Simulation summary

[PBEsol] orthorhombic Ag2CdSiS4 [Pmn2_1]: theoretical largest spacing between adjacent energy levels near the Fermi level = 1.030 eV, theoretical HOMO-LUMO gap = 1.030 eV [measured: band gap = 2.56 eV (powder, diffuse reflectance)]
[HSE06] CaYAgS3 [P21/m], (100) surface, 21.9 Å film: theoretical bandgap energy = 1.68 eV
[PBEsol] tetragonal Ti2In5 intermetallic [P4/mbm], substitutional silver impurity at the indium site (AgIn) (site 1 of 2), 1 out of 20: ΔE_sub = 0.47 eV
[SevenNet-l3i5+D3(BJ) (machine-learned potential)] trigonal ordered SnS1.5Se0.5 [P3m1], neutral selenium vacancy (VSe), supercell size: 24 atoms, reference: pure elements (remark: doubtful): ΔEf = 1.10 eV
[HSE06] tetragonal PtNi4Cu4 intermetallic [I4/mmm], (1 1 0) slab, d_slab = 10.7 Å: theoretical bandgap energy = 0.00 eV
[SevenNet-l3i5 (machine-learned potential)] trigonal Sr6Sn2O (strontium tin oxide) [P-3m1]: formation energy per atom = -0.97 eV atom⁻¹
[LDA] orthorhombic Sc4P3S [Cmmm] (remark: doubtful: it includes the strain energy of another functional's geometry): formation energy per atom = -1.75 eV atom⁻¹
[HISS+SOC] monoclinic ordered YSc0.5Ga0.5N2 [C2/m], (0 1 0) slab, d_slab = 6.5 Å: E_vac − E_CBM = 1.58 eV
[PBEsol] tetragonal Fe2B [I4/mcm], neutral B-on-Fe antisite, 24-atom cell: average DOS within approximately ±0.4 eV of the Fermi level = 0.872 states/eV per atom, spin polarization near the Fermi level = -10.01 %, total spin magnetic moment of the cell = 23.63 Bohr magnetons, maximum site-projected spin moment = 1.780 Bohr magnetons
[PBEsol] monoclinic Ba2MgB2S6 [C2/m]: theoretical largest spacing between adjacent energy levels near the Fermi level = 1.635 eV, theoretical HOMO-LUMO gap = 1.635 eV
[r2SCAN] hexagonal V4ZnC2S [P-6m2], neutral zinc vacancy (Vac_Zn), 32-site supercell: mean radial displacement of the defect's first coordination shell (positive outward) = -0.007 Å, largest atomic shift in the host crystal = 0.044 Å
[r2SCAN] tetragonal MgSn3 intermetallic [I4/mmm], neutral magnesium vacancy (VMg), supercell size: 32 atoms, chemical potential limit: Mg-rich (remark: doubtful): ΔEf = 0.38 eV